DFT results

iron(III) tantalate (Cmm2) / PBEsol (remark: not the ground state) / magnetic moment: 0.82 μB per atom
NiZn (P4/mmm), at the lattice parameters of PdZn / PBE / magnetic moment: 0.00 μB per atom
bcc Fe (Im-3m), +3% biaxial strain in the (001) plane / revTPSS / magnetic moment: 2.24 μB per atom; vs observed: unstrained Fe (Im-3m): saturation moment per atom = 2.22 μB (ground state)
MoReTe4 (P-6m2) / r²SCAN+rVV10 / magnetic moment: 0.16 μB per atom
CaMnF2I2 (R-3m), at the lattice parameters of CaHgF2I2 / LDA / magnetic moment: 0.83 μB per atom
L12 Pt3Fe (Pm-3m) / PBEsol (remark: not the ground state) / magnetic moment: 1.08 μB per atom; vs observed: Fe0.25Pt0.75 (alloy, Fm-3m): saturation moment per atom = 0.94 μB (4.2 K, magnetization)
Na4BiFe3O8 (R-3m) / r2SCAN / magnetic moment: 0.31 μB per atom
Re12Co12Al5 (I-43m) / PBE / magnetic moment: 0.28 μB per atom
CaRu2HfO6 (R32) / PBEsol / magnetic moment: 0.14 μB per atom
Heusler MnNi2Ge (Fm-3m) / SCAN / magnetic moment: 1.08 μB per atom
Fe3Ni3O8 (Imm2), uniaxial ε_[001] = +1.6%, ε_⊥ = 0 / LDA (remark: doubtful) / magnetic moment: 0.43 μB per atom
PdCo2RuGe2 (P-6m2) / LAK / magnetic moment: 0.66 μB per atom
BFO (R3c), -1.5% (0001) biaxial strain / PBE+U (remark: not the ground state) / magnetic moment: 1.00 μB per atom; vs observed: BiFeO3 (perovskite): saturation moment per atom = 0.01 μB (in a saturating field, 5 K, weak ferromagnetism of canted antiferromagnet, epitaxial film, SQUID magnetometry)
CsNiGeO4 (P63) / PBE+U / magnetic moment: 0.00 μB per atom
LaTiGe (P4/nmm) / r2SCAN / magnetic moment: 0.15 μB per atom
FeCo3PdNi3 (P-4m2), +2.4% uniaxial strain along [001], other dimensions held / LDA / magnetic moment: 1.21 μB per atom